Computed values

Task: estimate the SevenNet-0 (machine-learned potential) result for MnFe2Ni9 (space group P-3m1) (remark: without LO-TO splitting).
Answer: highest optical phonon frequency at Γ 292 cm^-1

As measured, SnSe (Fm-3m) has a volume of 27.27 Å³/atom (diffraction).
Q: What does rVV10 give for α-SnSe (space group Pnma)?
A: The mean atomic volume is 29 A^3/atom.

Task: estimate the PET-OMat-S (machine-learned potential) result for Au3Li (space group Pm-3m) (remark: without LO-TO splitting).
Answer: highest optical phonon frequency at Γ 273 cm^-1

Task: estimate the r²SCAN result for vacancy-ordered double perovskite PtCs2I6 (+1.2% biaxial strain in the (001) plane).
Answer: density ρ 5.184 g/cm^3, ⟨dNN⟩ 3.011 Å, d_min(Cs–first shell) 4.096 Å, distance from cesium to the furthest atom in its first coordination sphere 4.142 Å and relative change in the (001) interplanar spacing -1.225 %

Q: What does GGA-PBE give for Ni2Pt2Co2RuMn (space group P4/mmm, #123) (-3.6% biaxial strain in the (001) plane)?
A: The mean atomic volume is 12 A^3/atom.

Q: What does rigid-ion Morse (force field) give for Zn3Mg4O7 (space group R-3m, #166) (+1.5% uniaxial strain along [1-100])?
A: The strain energy is 1.707 meV atom⁻¹ and the uniaxial stress (tension positive) is 3.879 GPa.

Q: What does GGA-PBEsol give for NiPdCoFe (space group Pmmm, #47) (-3% biaxial strain in the (100) plane)?
A: The distance from nickel to the furthest atom in its first coordination sphere is 2.570 Å and the relative change in the (100) interplanar spacing is 3.582 %.

Q: What does GGA-PBEsol give for Li3PS4 (space group I-42m) (at 2.5 GPa)?
A: The relative change in volume ΔV/V0 is -6.135 %.

Q: What does GGA-PBEsol give for La2PbSnO6 (space group P4/mmm)?
A: The formation energy is -1.9 eV per atom.

Task: estimate the GGA-PBEsol result for VScC2 (space group R-3m, #166).
Answer: calculated band gap 0.0 eV

Task: estimate the WC result for FeAs (space group P6_3/mmc, #194) (remark: not the ground state).
Answer: net magnetic moment μ 0.4 μ_B/atom

Q: What does SCAN give for Al2CuRh (space group Fm-3m, #225) (remark: doubtful: it includes the strain energy of another functional's geometry)?
A: The formation energy is -0.8 eV per atom.

Q: What does GFN1-xTB (tight binding) give for ReMo3S8 (space group P-6m2, #187) (at 1.5 GPa) (remark: doubtful: it relaxed to a cell whose proportions differ from the given one's by over 8%)?
A: The mean atomic volume is 17 A^3/atom.

Task: estimate the PET-OMat-S+D3(BJ) (machine-learned potential) result for Ga2In4P3As3 (space group Cm, #8) (remark: without LO-TO splitting).
Answer: highest optical phonon frequency at Γ 332 cm^-1

Q: What does r²SCAN give for Ag2HOI (space group Pnma)?
A: The electron band mass is 0.35 m_0.

Q: What does GGA-PBE give for K3SbTe4 (space group R3m) (on the lattice of K3SbSe4)?
A: The ⟨dNN⟩ is 2.981 Å and the mean radius of the first coordination shell around the tellurium site is 2.767 Å.